Calculated properties

Crystal & Symmetry & Case & Functional & Remark & Volume per atom [Å^3/atom] & measured \\
\hline
Ti$_3$TaNb$_4$Ru$_8$ & #99 & - & PET-OMat-S (machine-learned potential) & - & 15.5 & - \\
Ti2CuAl & Cmmm & at 2 GPa & DFT (PBEsol) & - & 14.5 & - \\
LaB$_6$ & #221 & pressure: 2.5 GPa & DFT (PBEsol) & - & 9.9 & LaB6 (Pm-3m) at ambient pressure: volume = 10.26 Å³/atom (diffraction) \\
ZrSnSe$_4$ & #115 & - & DFT (LDA) & - & 24.0 & - \\
Sn$_3$Ge$_3$N$_8$ & #6 & biaxially strained by -2.25% in the (001) plane & PET-OMat-S (machine-learned potential) & - & 14.2 & - \\
InSbSe$_3$ & #160 & biaxially strained by +1.5% in the (0001) plane & DFT (LDA) & - & 25.1 & - \\
WMoGe$_2$Si$_2$ & #8 & biaxially strained by -1% in the (010) plane & DFT (PBE) & - & 14.3 & - \\
V$_3$Al$_2$N & #213 & biaxially strained by +3% in the (001) plane & DFT (PBEsol) & - & 12.3 & - \\
Zr3CN2 & P-3m1 & - & SCAN & - & 12.4 & - \\
MgZnO$_2$ & #12 & - & DFT (PBEsol) & - & 9.5 & - \\
tetragonal ZrO$_2$ & - & pressure: 7.5 GPa & DFT (PBEsol) & - & 10.6 & ZrO2 (P42/nmc) at ambient pressure: volume = 11.13 Å³/atom (diffraction) \\
tetragonal BaTiO3 & P4mm & +1% uniaxial strain along [001] & rigid-ion Morse (force field) & doubtful & 12.9 & unstrained BaTiO3 (P4mm): volume = 12.81 Å³/atom (298 K, diffraction) \\
Li$_2$MgZrO$_4$ & #119 & ε_[001] = +0.8%, uniaxial & DFT (r2SCAN) & - & 10.0 & - \\
CdSnS$_2$ & #160 & - & PBE+D3(BJ) & - & 26.9 & - \\
In$_2$GaAlO$_6$ & #146 & - & MACE-MPA-0 (machine-learned potential) & - & 11.2 & - \\
Sn$_3$Si$_3$C$_4$Ge$_2$ & #156 & pressure: 20 GPa & DFT (PBE) & - & 14.3 & - \\
NaPbSi & #194 & - & PET-MAD-S 1.6 (machine-learned potential) & - & 23.8 & - \\
Sn$_5$MgO$_6$ & #99 & pressure: 6 GPa & r2SCAN+D3(BJ) & - & 15.2 & - \\
WMoO$_6$ & #14 & - & DFT (PBEsol) & - & 13.3 & - \\
galena (PbS) & #225 & - & PET-OMAD-S (machine-learned potential) & - & 25.7 & volume = 25.86 Å³/atom (120 K, diffraction) \\
GeScSbS$_4$ & #160 & - & rVV10 & - & 23.0 & - \\
ZnIn2Se4 & I-4 & -2% biaxial strain in the (001) plane & PET-OMAD-S (machine-learned potential) & - & 25.9 & unstrained ZnIn2Se4 (I-4): volume = 26.60 Å³/atom (diffraction) \\
MnTi2SnO6 & R3 & +1% biaxial strain in the (0001) plane & DFT (PBEsol) & - & 11.7 & - \\
PdNi & P-3m1 & -2% biaxial strain in the (0001) plane & MACE-MPA-0 (machine-learned potential) & - & 13.1 & - \\